Simulation summary

Crystal; Space group; System; Theory; Remark; Result; expt.
PtBiSb(001) surface; No. 198; 13.2-Å-thick slab; GAM; -; work function 4.2 eV; -
La6Ge2AsTe3; No. 2; neutral germanium self-interstitial (Ge_{i}), 36-atom simulation cell; r²SCAN+D3(BJ)-ATM; -; density of states within about 0.4 eV of the Fermi level 0.297 states/eV per atom; -
MgGa2SiN4; No. 121; cadmium substitutional on gallium (CdGa), 1/10 substitution; r2SCAN; -; substitution energy 3.9 eV; -
CsHgBrI2; No. 11; -; r2SCAN; -; mean distance from I to its nearest neighbour 2.752 Å; -
CoAlGe; P4/nmm; Sn substituting for Ge, 1 in 8; r²SCAN+rVV10; -; "density of states within about 0.4 eV of the Fermi level 0.359 states/eV per atom; spin polarisation near the Fermi level 17.38 %; net spin moment of the cell 4.592 μB; largest spin moment on one atom 0.685 μB"; -
LaAuO3(100) surface; No. 11; 11.4-Å-thick slab; HSE06; -; "mean distance to the nearest neighbour 2.058 Å; distance between the film's outermost nuclei 9.935 Å; shortest distance between two atoms 1.966 Å"; -
tungsten diarsenide(010) surface; No. 36; 11.7-Å-thick slab; MS-B86bl; -; work function 4.7 eV; -
LaY2Sc3O9; No. 8; -; r2SCAN; -; "lattice constant a 13.68 Å; lattice constant b 3.385 Å; lattice constant c 8.507 Å; density 5.093 g/cm³; mean distance to the nearest neighbour 2.139 Å; β of the conventional cell 99.53 °"; -
Y2NiGe; No. 11; -; r2SCAN; -; volume 22 Å³ per atom; -
RaCrS2; -; (001) film, roughly 9 angstroms thick, using the ordered phase's crystallographic axes, outermost sulfur atoms replaced by oxygen; PBEsol; -; net moment 0.9 μB per atom; -
ordered Cd0.5Zn0.5Se0.5Te0.5; No. 24; bismuth substitutional on selenium (BiSe) (site 2 of 2), 1/8 substitution; PBEsol; doubtful; substitution energy 2.1 eV; -
Ca3In3Sn2(001) surface; No. 63; 16.3-Å-thick slab; r2SCAN; -; density of states within about 0.2 eV of the Fermi level 0.451 states/eV per atom; -
SrCu3(11-20) surface; No. 166; 4.2-Å-thick slab; N12-SX; -; density of states within about 0.2 eV of the Fermi level 0.281 states/eV per atom; -
Zr3MoC2N2; P1; neutral Zr-on-Mo antisite, 32-atom cell; SCAN+rVV10; -; density of states within about 0.4 eV of the Fermi level 0.270 states/eV per atom; -
AuSnSb; No. 146; -; PBEsol; -; volume 25 Å³ per atom; -
barium thioaluminate; No. 125; neutral aluminum self-interstitial (Al_{i}), relative to the pure elements, supercell of 28 atoms; PBEsol; -; defect formation energy 2.6 eV; -
La4RhO7; No. 12; neutral lanthanum self-interstitial (La_{i}), relative to the pure elements, supercell of 36 atoms; PBEsol; -; defect formation energy -1.2 eV; -
Mn2SnS4; No. 65; nitrogen substitutional on sulfur (NS) (5-fold site), 1/16 substitution; BLYP; doubtful; "net spin moment of the cell 0.073 μB; largest spin moment on one atom 4.261 μB"; -
ordered W0.5Mo0.5Se0.5Te1.5; No. 156; -; HSE06; -; "theoretical widest gap near the Fermi level 0.574 eV; theoretical gap between filled and empty levels 0.574 eV"; -
LaAu2AgAl2; No. 164; -; HISS; -; theoretical band gap 0.0 eV; -
Cs3TaO4; No. 121; -; PBEsol; -; energy of formation -2.2 eV per atom; -
MgZrRuRh; F-43m; -; r²SCAN+D3(BJ)-ATM; -; "density of states within about 0.2 eV of the Fermi level 0.571 states/eV per atom; mean Fermi velocity 5.454 10⁵ m/s"; -
Tl2Hg3Se4; No. 15; -; EV93; -; "theoretical widest gap near the Fermi level 1.556 eV; theoretical gap between filled and empty levels 1.556 eV"; optical gap = 1.57 eV (at an unstated temperature)
full-Heusler MnCo2Si; -; tantalum substitutional on cobalt (TaCo), 1/16 substitution; HSE06; doubtful: the average over energy may be far from the value at the Fermi level itself, and can even change the other way; spin polarisation near the Fermi level 26.72 %; -
VCrMnGe(110) surface; No. 216; 6.1-Å-thick slab; r²SCAN+rVV10; doubtful; work function 4.7 eV; -
La2Ni2Zn; Immm; -; r2SCAN; -; volume 20 Å³ per atom; -
BaPtGa; No. 129; -; HSE06; -; density of states within about 0.2 eV of the Fermi level 0.446 states/eV per atom; -
PtAgCu2; R-3m; -; PET-OMat-S (machine-learned potential); -; "elastic constant C44 37.43 GPa; Poisson's ratio (Hill average) 0.352; longitudinal speed of sound in a polycrystal 4.131 km/s; transverse speed of sound in a polycrystal 1.972 km/s; elastic Debye temperature 271.5 K"; -
VHf2NbC4(010) surface; No. 12; 4.7-Å-thick slab; HSEsol; -; work function 3.9 eV; -
SnGe2; No. 25; indium substitutional on tin (InSn) (site 2 of 4), 1/8 substitution; PBEsol; -; substitution energy 0.1 eV; -
KBa2BiO5; No. 71; -; PBEsol; -; mean electron mass 0.72 electron masses; -
SmB2C2; P4/mbm; (101) surface, 7.6 Å film; PBEsol; -; net moment 1.1 μB per atom; -